Ge$_{2}$N$_{2}$O [Imm2, No. 44], +2% biaxial strain in the (100) plane
functional: GGA-PBEsol
average volume per atom: 14.3 Å³/atom
observed: unstrained Ge2N2O (Cmc21): volume = 13.68 Å³/atom (diffraction)

Co2Sn3 [R-3c]
functional: PET-OMat-S (machine-learned potential)
relative total energy (P63/mmc phase taken as zero): -0.96 meV/atom

PdNiCu$_{3}$ [C2/c, No. 15], on the lattice of PdAuCu3
functional: HSE06
electronic density of states near the Fermi level (within about 0.2 eV): 0.323 states/eV per atom

Mg$_{4}$NiRhPd$_{2}$Sb$_{4}$ [I222, No. 23], on the lattice of Mg4NiRhCo2Sb4
functional: GGA-PBEsol
average distance from each atom to its closest neighbor: 2.644 Å
mean distance between the palladium site and the 12 closest atoms: 2.803 Å

Hg$_{2}$Zn$_{5}$S$_{5}$Se$_{2}$ [R3m, No. 160], +1.6% biaxial strain in the (0001) plane
functional: MACE-MPA-0 (machine-learned potential)
elastic strain energy: 4.006 meV/atom
average in-plane stress (σ$_{xx}$ + σ$_{yy}$)/2 (tensile > 0): 1.703 GPa

Be$_{3}$Mg$_{3}$SeTe$_{5}$ [P3m1, No. 156]
functional: r²SCAN
m$_{e}$*: 0.43 m₀

C$_{2}$MgN$_{2}$Se$_{2}$ [P2$_{1}$/c, No. 14]
functional: HSE06+D3(BJ)
calculated E$_{g}$: 3.97 eV

InMnGaH$_{6}$ [P312, No. 149]
functional: GGA-PBEsol
magnetic moment: 0.11 μB per atom

Sn$_{4}$SSe$_{6}$Te [P3m1, No. 156], +1.5% uniaxial strain along [11-20]
functional: HSE06+D3(BJ)
electronic density of states near the Fermi level (within about 0.4 eV): 0.101 states/eV per atom

GeC [P63/mmc]
functional: HSEsol
calculated lowest direct band-gap energy E$_{dir}$: 1.124 eV

Mg$_{4}$HfSiO$_{8}$ [P3m1, No. 156]
functional: r²SCAN
remark: doubtful
direction-averaged hole mass m$_{h}$ (harmonic mean): 2.789 m₀

RhPdNi$_{2}$Ge$_{2}$ [P4mm, No. 99]
functional: r²SCAN
unit-cell parameter a: 3.560 Å
cell parameter along the c axis: 6.240 Å
density ρ: 9.908 g cm⁻³
average distance from each atom to its closest neighbor: 2.392 Å
shortest Ge–neighbor distance in the first coordination shell: 2.366 Å
longest Ge bond length in the first coordination shell: 2.608 Å

W$_{4}$Mo$_{3}$ [R$\bar{3}$m, No. 166], -2.4% biaxial strain in the (0001) plane
functional: GGA-PBEsol
electronic density of states near the Fermi level (within about 0.2 eV): 0.528 states/eV per atom
elastic strain energy: 29.23 meV/atom
average in-plane stress (σ$_{xx}$ + σ$_{yy}$)/2 (tensile > 0): -12.48 GPa

La$_{5}$Cu$_{4}$Al [P4/mmm, No. 123]
functional: r²SCAN
density ρ: 6.501 g cm⁻³
average distance from each atom to its closest neighbor: 3.169 Å
unit-cell parameter a: 3.663 Å
cell parameter along the c axis: 18.58 Å
mean first-shell distance at the La site: 3.282 Å

tin diselenide [Fd$\bar{3}$m, No. 227], on the lattice of SnS2
functional: r²SCAN
average distance from each atom to its closest neighbor: 2.662 Å
mean distance between the selenium site and the 3 closest atoms: 2.662 Å

TiPtSi [Pnma, No. 62]
functional: r²SCAN
unit-cell parameter a: 6.356 Å
lattice parameter b: 3.795 Å
cell parameter along the c axis: 7.351 Å
density ρ: 10.15 g cm⁻³
average distance from each atom to its closest neighbor: 2.470 Å
shortest interatomic distance involving Pt: 2.387 Å
observed: a = 6.335, b = 3.801, c = 7.336 Å (powder XRD, on the paper's own axes)